Calculated properties

cubic perovskite NaO₃Os by r²SCAN -> cell volume per atom 11 Å^3/atom
BiClO [R3̄m, rhombohedral] by r2SCAN+rVV10 -> cell volume per atom 21 Å^3/atom; vs measured: BiClO (P4/nmm): volume = 18.49 Å³/atom (293 K, diffraction)
La4Cu3ReO12 [P63/mmc] by r²SCAN (remark: the magnetic order is undecided) -> magnetization M 0.1 Bohr magnetons per atom
KLaGeS4 [P21] by HSE -> theoretical minimum direct band gap 3.55 eV; vs measured: band gap = 3.4 eV (monoclinic)